Simulation summary

| Formula | Symmetry | System | Functional | Remark | Result | lab value |
|---|---|---|---|---|---|---|
| ZrTaTi2Si4 | Pmmm | - | GGA-PBEsol | - | density of states within about 0.2 eV of the Fermi level 0.539 states/eV per atom | - |
| CuLi2InF6 | R3 | - | HSE | - | computed smallest direct gap 2.169 eV | - |
| W3GaC2 | P63/mmc | - | GAM | - | energy of formation 0.45 eV/atom | - |
| CrRhGa | P3m1 | - | r²SCAN | - | transverse speed of sound in a polycrystal 2.708 km/s; elastic Debye temperature 374.8 K | - |
| BaRu2Ge2 | Fddd | at 4.5 GPa | GGA-PBEsol | - | density of states within about 0.2 eV of the Fermi level 0.270 states/eV per atom | - |
| Co5Pd3 | R3m | - | r²SCAN | - | volume 12.6 Å³/atom | - |
| chalcopyrite-type zinc silicon diphosphide | - | -2.4% biaxial strain in the (110) plane, other dimensions held | revPBE0 | - | computed band gap 2.46 eV | ZnSiP2 (chalcopyrite, I-42d): band gap = 2.1 eV (earlier experiments on single crystals) |
| dicalcium manganate | I4/mmm | - | PBEsol+DMFT | not the ground state | largest lasting moment of a d shell in the paramagnet 2.887 μB; largest instantaneous moment of a d shell 3.097 μB | - |
| Sn3SiO8 | I-42m | - | HSE | - | energy of formation -1.78 eV/atom | - |
| Rb2MgPo2 | Ibam | - | PET-MAD-S 1.6 (machine-learned potential) | - | shear modulus (Hill average) 8.10 GPa; Young's modulus (Hill average) 20.69 GPa; Poisson's ratio (Hill average) 0.278; longitudinal speed of sound in a polycrystal 2.366 km/s; transverse speed of sound in a polycrystal 1.313 km/s; elastic Debye temperature 123.9 K | - |
| HfTiSSe3 | Pm | +1.5% shear strain between [010] and [100] | OFR2 | - | density of states within about 0.2 eV of the Fermi level 0.080 states/eV per atom | - |
| CaCo2O3 | Cmmm | - | r2SCAN+rVV10 | - | net moment 0.60 μB/atom | - |
| Ba2TiBiSe6 | R-3 | - | r²SCAN | - | density 5.717 g/cm³; mean distance to the nearest neighbour 2.724 Å; lattice constant a 7.687 Å; mean distance from the Ba site to its 6 nearest neighbours 3.387 Å | - |
| LiCoC2O6 | R-3 | - | WC | doubtful: it includes the strain energy of another functional's geometry | energy of formation -1.47 eV/atom | - |
| ScTiCoIn | P4mm | - | LDA | - | density of states within about 0.2 eV of the Fermi level 1.075 states/eV per atom; mean Fermi velocity 2.242 10⁵ m/s | - |
| demicheleite-(Cl) (bismuth thiochloride) | Pnma | - | r2SCAN+D3(BJ) | - | mean electron mass 0.67 m_e | - |
| Mo3GaC2 | P63/mmc | - | r²SCAN | - | volume 12.4 Å³/atom | - |
| H2Ca2O3 | P-3m1 | -1.6% uniaxial strain along [11-20] | ωB97X | - | computed band gap 10.46 eV | - |
| Au5PbGe | P4/mmm | - | GGA-PBEsol | - | energy of formation 0.04 eV/atom | - |
| Sn4SeS3 | Pm | - | GW (G₀W₀@HSE06) | - | computed band gap 0.67 eV | SnS0.75Se0.25 (alloy, orthorhombic, Pnma): smallest direct gap = 1.2 eV (film, UV-Vis transmission) |
| PbLaN | P4/nmm | - | r²SCAN | - | volume 26.3 Å³/atom | - |
| vacancy-ordered double perovskite rubidium chloroplatinate | Fm-3m | - | LDA | - | hole mass (harmonic mean over directions) 2.644 m_e | - |
| UBi2O6 | P-3m1 | - | PBEsol+SOC | - | computed smallest direct gap 1.586 eV | - |
| MoIr3Al2 | P4/mmm | - | GGA-PBEsol | - | density of states within about 0.2 eV of the Fermi level 0.310 states/eV per atom; shear modulus (Hill average) 151.8 GPa; Young's modulus (Hill average) 384.6 GPa; elastic constant C11 505.1 GPa; elastic constant C12 135.1 GPa; elastic constant C13 207.7 GPa | - |
| Mg2Zn5O7 | Imm2 | Imm2 order with 43% unlike pairs | GGA-PBEsol | - | energy relative to the Imm2 order with 29% unlike pairs -2.551 meV/atom | - |
| CoNi3Cu2 | P-3m1 | - | PET-OMat-S (machine-learned potential) | - | energy of formation 0.04 eV/atom | - |
| CoNi3Sn2 | P-3m1 | - | r²SCAN | - | volume 13.5 Å³/atom | - |
| BaIrAlO6 | P-31m | - | r²SCAN | - | volume 14.3 Å³/atom | - |
| NbW4Mo5 | P4/mmm | - | r²SCAN | - | lattice constant a 3.173 Å; lattice constant c 15.88 Å; density 13.59 g/cm³; mean distance to the nearest neighbour 2.740 Å | - |
| indium gallium zinc oxide | R3m | +1.5% biaxial strain in the (10-10) plane, other dimensions held | mBJ | - | hole mass (harmonic mean over directions) 1.801 m_e | - |
| AgCu | P21/m | -0.75% uniaxial strain along [001] | EAM (force field) | - | volume 14.5 Å³/atom | - |
| Au3TaS3Te | R3m | - | r²SCAN | - | elastic constant C13 26.32 GPa; elastic constant C33 43.97 GPa; elastic constant C44 21.60 GPa; Poisson's ratio (Hill average) 0.282; longitudinal speed of sound in a polycrystal 2.776 km/s; transverse speed of sound in a polycrystal 1.530 km/s | - |